Within r²SCAN, S replacing O in Ba2IrZnO6 (space group Fm-3m) (S doping level: 4.17%) (remark: not the ground state) is found to have a cell parameter a of 8.182 Å, an average distance from the dopant site to its 2 nearest neighbors of 2.244 Å and a volume change per atom of 3.202 %.
Within rVV10, UNI (space group P4/nmm) is found to have a cell parameter a of 3.947 Å, a cell length c of 9.428 Å, a D_calc of 8.569 g/cm3, a ⟨dNN⟩ of 2.669 Å and a mean spacing of neighbouring layers of 9.428 Å. In experiments on it, a = 3.99, c = 9.2 Å.
Within r²SCAN, Li replacing Ni (site 3 of 4) in Ti2Co3Ni4Al5 (space group P4mm) (Li doping level: 25%) is found to have a cell parameter a of 2.809 Å, a cell length c of 22.66 Å, an average distance from the dopant site to its 14 nearest neighbors of 3.079 Å and a volume change per atom of 6.662 %.
Within r²SCAN, Pt replacing Pd (13-fold site) in Pd3B (space group Pnma) (1 in every 24 substituted) is found to have a cell parameter a of 5.481 Å, a b-axis lattice constant of 7.655 Å, a cell length c of 4.856 Å, an average distance from the dopant site to its 2 nearest neighbors of 2.127 Å and a volume change per atom of 0.198 %.
As substituting for N (site 2 of 5) in AlN (space group R3m) (1 in 35) was studied in HSE06, where its cell parameter a equals 3.117 Å, its cell length c equals 37.92 Å, its average distance from the dopant site to its 4 nearest neighbors equals 2.244 Å and its volume change per atom equals 2.341 %.
Within r²SCAN, In4Ga4As7Sb (space group Pm) is found to have a cell parameter a of 7.279 Å, a b-axis lattice constant of 4.192 Å and a cell length c of 13.83 Å.
Within r²SCAN, Rh4NiZnIn2 (space group P4/mmm) is found to have a cell parameter a of 4.370 Å and a cell length c of 6.167 Å.
Within r²SCAN+D3(BJ), Br replacing At in BiSAt (space group P2_1/m) (1 in every 8 substituted) is found to have a cell parameter a of 7.013 Å, a b-axis lattice constant of 4.180 Å, a cell length c of 7.376 Å, an average distance from the dopant site to its 3 nearest neighbors of 3.121 Å and a volume change per atom of -1.599 %.
I replacing S in PdBiS (space group P2_13) (1 in every 8 substituted) was studied in r²SCAN, where its cell parameter a equals 6.421 Å, its average distance from the dopant site to its 4 nearest neighbors equals 2.815 Å and its volume change per atom equals 3.482 %.
Na replacing Hf in HfNb2C2 (space group C2/m) (1 in every 7 substituted) was studied in r²SCAN, where its cell parameter a equals 5.447 Å, its b-axis lattice constant equals 9.837 Å, its cell length c equals 3.241 Å, its average distance from the dopant site to its 4 nearest neighbors equals 2.372 Å and its volume change per atom equals 0.355 %.
CdZnTe2 (space group C2) was studied in r²SCAN, where its cell parameter a equals 6.323 Å, its b-axis lattice constant equals 19.07 Å, its cell length c equals 6.324 Å and its β angle of the conventional unit cell equals 90.03 degrees.
Al substituting for Zn in CaScZn4 (space group F-43m) (1 in 16) was studied in r²SCAN, where its cell parameter a equals 7.553 Å, its average distance from the dopant site to its 6 nearest neighbors equals 2.685 Å and its volume change per atom equals 0.512 %.
Within r²SCAN, Ta replacing Al (site 2 of 2) in D022 NbAl3 (1 in every 27 substituted) is found to have a cell parameter a of 3.855 Å, a cell length c of 8.585 Å, an average distance from the dopant site to its 12 nearest neighbors of 2.833 Å and a volume change per atom of 1.188 %.
Within r²SCAN, Zn replacing Ga in AgGa2AsSe2 (space group I-4m2) (1 in every 10 substituted) is found to have a cell parameter a of 3.980 Å, a cell length c of 18.28 Å, an average distance from the dopant site to its 4 nearest neighbors of 2.450 Å and a volume change per atom of -0.369 %.
Ba replacing La in monoclinic LaTaO4 (1 in every 4 substituted) was studied in r²SCAN, where its cell parameter a equals 7.657 Å, its b-axis lattice constant equals 5.767 Å, its cell length c equals 7.884 Å, its average distance from the dopant site to its 8 nearest neighbors equals 2.744 Å and its volume change per atom equals 2.970 %.
Within HSE06, zinc-blende CdSe is found to have a cell parameter a of 6.144 Å. Experimentally, it has a = 6.077 Å (zinc blende).